L10 FeNi (space group P4/mmm), started as Cmmm / DFT (PBEsol) / heat of formation: -0.05 eV/atom
trigonal CaH12O6I2 (space group P321) / DFT (PBEsol) / heat of formation: -1.23 eV/atom
rhombohedral InGaPBi (space group R3m) / DFT (PBE) / heat of formation: -0.10 eV/atom
ReMoS4, isolated sheet / PET-OMat-S (machine-learned potential) / heat of formation: -0.65 eV/atom
LuNbO4 (space group P-4m2) / DFT (LDA) (remark: doubtful: it includes the strain energy of another functional's geometry) / heat of formation: -3.39 eV/atom
monoclinic Sn3In2Au3 (space group Pm) / DFT (PBE) / heat of formation: -0.10 eV/atom
Sr2ZrNbO6 (space group P4/mmm) / DFT (PBEsol) / heat of formation: -3.15 eV/atom
trigonal Ti3Sr2BaO9 (space group P-3m1) / AM05 / heat of formation: -3.37 eV/atom
rhombohedral Ag3AsS3 (space group R3c) / PET-OMat-S (machine-learned potential) / heat of formation: -0.11 eV/atom; vs experiment: formation enthalpy -111 kJ/mol, or -0.165 eV per atom (by high-temperature calorimetry)
β-Sn3N4 / DFT (PBE) / heat of formation: 0.35 eV/atom
Cd3GaC (space group Pm-3m) / DFT (PBE) / heat of formation: 0.73 eV/atom
β-FePO4 / DFT (r2SCAN) (remark: not the ground state) / heat of formation: -2.12 eV/atom; vs experiment: FePO4 (phase not stated): formation enthalpy -299.6 kcal/mol (298 K)
Ta3Mo2CrN6 (space group P3m1) / DFT (PBEsol) / heat of formation: -0.88 eV/atom
tetragonal ordered Sn2.5Ge1.5C (space group I-4m2) / DFT (r2SCAN) (remark: doubtful: it includes the strain energy of another functional's geometry) / heat of formation: 0.50 eV/atom
Ta2W2TiC5 (space group I4/mmm) / LAK (remark: doubtful: it includes the strain energy of another functional's geometry) / heat of formation: -0.36 eV/atom
trigonal TaWS3Se (space group P3m1) / MACE-MPA-0 (machine-learned potential) (remark: doubtful: it includes the strain energy of another functional's geometry) / heat of formation: -0.83 eV/atom